formula; symmetry; system; method; remark; result; expt.
Li7TaO6; R3; -1.2% biaxial strain in the (0001) plane; r2SCAN meta-GGA; -; out-of-plane strain normal to (0001) 0.833 %; -
MgGeN₂; R3m, no. 160; +0.5% uniaxial strain along [0001]; DFT (PBEsol); -; "strain energy 0.247 meV per atom; σ_uniaxial (tensile > 0) 1.389 GPa"; -
Ni₂SnO₄; Fd3̄m, no. 227; -; PBEsol+U; not the ground state; electron band mass 0.25 mₑ; -
LiCd₂GaO₄; I4̄2m, no. 121; on the lattice of LiZn2GaO4; HISS; -; calculated E_g^dir 3.498 eV; -
TaBiO₅; C2/c, no. 15; on the lattice of VBiO5; r2SCAN meta-GGA; without LO-TO splitting; highest optical phonon frequency at Γ 939 cm-1; -
Tl3AsO4; P63; -; DFT (PBEsol); -; calculated E_g^dir 2.635 eV; -
CoPtSi; F4̄3m, no. 216; -; revTPSS; -; calculated E_g 0.00 eV; -
SnS; Cmc2₁, no. 36; -; DFT-LDA; -; calculated E_g 0.84 eV; SnS (orthorhombic layered, Pnma): band gap 1.15 eV (80 K, optical absorption)
rock-salt SnTe; Fm-3m; +2% uniaxial strain along [110]; PET-MAD-S 1.6 (machine-learned potential); -; "strain energy 1.502 meV per atom; σ_uniaxial (tensile > 0) 0.732 GPa"; -
SiO₂; P2₁, no. 4; -; DFT (PBEsol); -; calculated E_g 5.59 eV; SiO2 (phase not stated): band gap 9.0 eV (indirect)
ScTa₃Nb₄; P4/mmm, no. 123; -; DFT (PBEsol); -; "density ρ 11.06 g/cm³; mean distance to the closest neighbouring atom 2.839 Å; cell parameter a 4.662 Å; c-axis length 6.625 Å; average distance from the Sc site to its 8 nearest neighbors 2.902 Å"; -
MgB₂GeN₄; I4̄2m, no. 121; +1.2% uniaxial strain along [100]; GW (G0W0@HSE06); -; calculated E_g 4.82 eV; -
MoSi₂; P4/mmm, no. 123; on the lattice of FeSi2; r2SCAN meta-GGA; without LO-TO splitting; highest optical phonon frequency at Γ 701 cm-1; unstrained MoSi2 (I4/mmm): highest zone-centre phonon 440 cm⁻¹ (Raman scattering)
HfZr₄TiSn₂; C2/m, no. 12; -; GAM; -; volume per atom 21.6 Å³ per atom; -
Mg2RuGa3; R-3m; -2% biaxial strain in the (0001) plane; DFT-LDA; -; DOS within ~0.2 eV of E_F 0.375 states/eV per atom; -
Pb₃SnSeTe₃; P4/mmm, no. 123; -; HSE06 hybrid DFT; -; calculated E_g^dir 0.163 eV; -
MgSnF₆; Fm3̄m, no. 225; -; r2SCAN meta-GGA; -; static ε_r 4.5; -
Pd₃Au; I4/mmm, no. 139; -2.25% biaxial strain in the (100) plane, other dimensions held; DFT (PBEsol); -; softest optical mode frequency at q = 0 (negative if unstable) 144.4 cm-1; -
GaSc₄N₅; Imm2, no. 44; -; PET-OMat-S+D3(BJ) (machine-learned potential); -; enthalpy of formation -1.49 eV atom⁻¹; -
Mg₃CdRh₄Ge₂; Cm, no. 8; -; WC; doubtful: it includes the strain energy of another functional's geometry; enthalpy of formation -0.45 eV atom⁻¹; -
Ba₂Sr₄ZrO₈; I4/mmm, no. 139; -; DFT (PBEsol); -; volume per atom 18.2 Å³ per atom; -
CrSnO₄; P2₁3, no. 198; -; r2SCAN meta-GGA; -; direction-averaged hole mass m_h (harmonic mean) 2.602 mₑ; -
Mg₃Cu₂In; P4/mmm, no. 123; -0.75% biaxial strain in the (001) plane; SCAN; -; DOS within ~0.2 eV of E_F 0.283 states/eV per atom; -
InAlS₂; I4/mcm, no. 140; -; AM05; -; enthalpy of formation -0.82 eV atom⁻¹; -